Calculated properties

Calculations on MnO in Cm (at 8 GPa) with BLYP yield a maximum site-projected spin moment of 4.030 μB. As measured, MnO (rocksalt with rhombohedral distortion below the Neel temperature, Fm-3m) at ambient pressure has an ordered moment of 4.892 μB (for Mn).
Calculations on LiZrCoSi in #216 with r2SCAN meta-GGA yield an elastic stiffness constant C44 of 97.81 GPa, a Poisson's ratio (Voigt–Reuss–Hill average) of 0.249, a longitudinal acoustic velocity (polycrystalline average) of 6.850 km/s, an aggregate shear-wave velocity VS of 3.959 km/s and a ΘD (elastic) of 554.3 K.
With RPA@r2SCAN, we obtain for AuCoS2 in #166 (remark: doubtful: it includes the strain energy of another functional's geometry) an E_form of -0.41 eV per atom.
Calculations on ZrTeClI in #160 with HLE17 (remark: doubtful) yield an electron band mass of 2.93 m_0.
With BLYP, we obtain for alpha-Sr2CrO4 (ferromagnetic alignment) a DOS within ~0.4 eV of EF of 0.347 states/eV per atom, a DOS spin polarization near EF of 92.00 % and a maximum site-projected spin moment of 1.784 μB.
Calculations on 2H-CuAlO2 in P63/mmc (+6.75% shear strain between [1-100] and [0001]) with r2SCAN meta-GGA yield an energy relative to the unstrained structure of 5.796 meV/atom and a tangential stress of 2.761 GPa.
With PET-OMat-S+D3(BJ) (machine-learned potential), we obtain for In3AlN3As in #6 (biaxial ε∥ = +1.2%, (100) plane) an atomic volume of 17.3 Å³ per atom.
Calculations on SiS2 in #122 (pressure: 6 GPa) with GGA-PBEsol yield an electron band mass of 0.37 m_0.
Calculations on YSc2Al2N5 in R3m with WC yield a calculated lowest direct band-gap energy E_dir of 1.204 eV.
Calculations on NaNi2Ga in #194 with PBEsol+SOC yield a DOS within ~0.2 eV of EF of 0.598 states/eV per atom.
With MN15-L, we obtain for RbAgF6 in R-3 a directional harmonic mean hole mass ⟨1/mh*⟩⁻¹ of 4.838 m_0.
Calculations on As2STe2 in #10 with rev-vdW-DF2 (remark: without LO-TO splitting) yield a top zone-centre optical mode of 244 cm-1.
Calculations on UFe4Si4 in #87 with GGA-PBEsol (remark: not the ground state) yield a DOS within ~0.2 eV of EF of 1.169 states/eV per atom, a DOS spin polarization near EF of 43.86 % and a maximum site-projected spin moment of 1.517 μB.
With DFT-LDA, we obtain for Ga4Al2P3As3 in #6 ([100] axis strained uniaxially by +1.2%) a calculated lowest direct band-gap energy E_dir of 1.068 eV.
With PET-OMat-S (machine-learned potential), we obtain for TaAgCu in #129 a lowest Γ-point phonon frequency excluding acoustic modes (imaginary reported as negative) of 48.10 cm-1.
With r2SCAN meta-GGA, we obtain for Zn2SnSiAs4 in #121 a unit cell dimension a of 5.703 Å, a c of 11.43 Å, a density of 5.158 g/cc and a mean distance to the closest neighbouring atom of 2.426 Å.